Computed values

- AlB2-type TiB2 in No. 191, -0.75% uniaxial deformation along [11-20]: hybrid DFT (HSE06) atomic volume 8 Å3/atom [experiment: unstrained TiB2 (P6/mmm): volume 8.55 Å³/atom (diffraction)]
- ordered Hf0.5Ti0.5Al in No. 123: hybrid DFT (HSE06) atomic volume 17 Å3/atom
- Li5HF4 in No. 166, biaxial ε∥ = +2%, (0001) plane: r²SCAN+rVV10 atomic volume 8 Å3/atom
- CuAsS in No. 164: MS0 atomic volume 19 Å3/atom [experiment: CuAsS (Pnma): volume 19.35 Å³/atom (298 K, diffraction)]
- ordered Ga0.25Al0.75P0.75Sb0.25 in No. 38: SOGGA atomic volume 22 Å3/atom
- Nb2PtCu in No. 12: PET-OMat-S (machine-learned potential) atomic volume 16 Å3/atom
- ZnTl2Se4 in P-42m: DFT (r2SCAN) atomic volume 29 Å3/atom
- Bi4As2Se3 in P-3m1, -1% uniaxial strain along [1-100]: HSE06+D3 atomic volume 28 Å3/atom
- B3P2Sb in No. 44: PET-OMat-S (machine-learned potential) atomic volume 14 Å3/atom
- CdHg3O4 in Pm: rVV10 atomic volume 16 Å3/atom
- Be2Zn3Se4Te in No. 160: DFT (r2SCAN) atomic volume 22 Å3/atom
- BaScLiSSe2 in No. 63, biaxial ε∥ = +1%, (100) plane: DFT (r2SCAN) atomic volume 24 Å3/atom
- BaCuP in P63/mmc: r²SCAN-L atomic volume 23 Å3/atom
- CsLiCdTe2 in No. 119: LAK atomic volume 36 Å3/atom
- In3BN3P in No. 156, biaxial ε∥ = +2%, (11-20) plane: r²SCAN+SOC atomic volume 15 Å3/atom
- ordered Mo0.75W0.25O3 in No. 1, biaxial ε∥ = +1.5%, (001) plane: HISS+SOC atomic volume 14 Å3/atom
- Ag6InSn in No. 187: DFT-PBEsol atomic volume 18 Å3/atom
- LaAlSeS in No. 6: PBEsol+D3 atomic volume 22 Å3/atom
- Zr2NiGe in No. 11: hybrid DFT (HSE06) atomic volume 18 Å3/atom
- Pt7Mg in Fm-3m: DFT (r2SCAN) atomic volume 15 Å3/atom
- Ga3Al4Sb7 in R3m: DFT-PBEsol atomic volume 29 Å3/atom
- MgNi2Al in P4/mmm, +1.5% uniaxial strain along [110]: DFT (r2SCAN) atomic volume 13 Å3/atom
- Al in Fm-3m: MEAM (force field) atomic volume 17 Å3/atom [experiment: volume 16.60 Å³/atom (diffraction)]
- AgAl in Cmcm: DFT-PBEsol atomic volume 16 Å3/atom [experiment: AgAl (R-3m): volume 17.18 Å³/atom (diffraction)]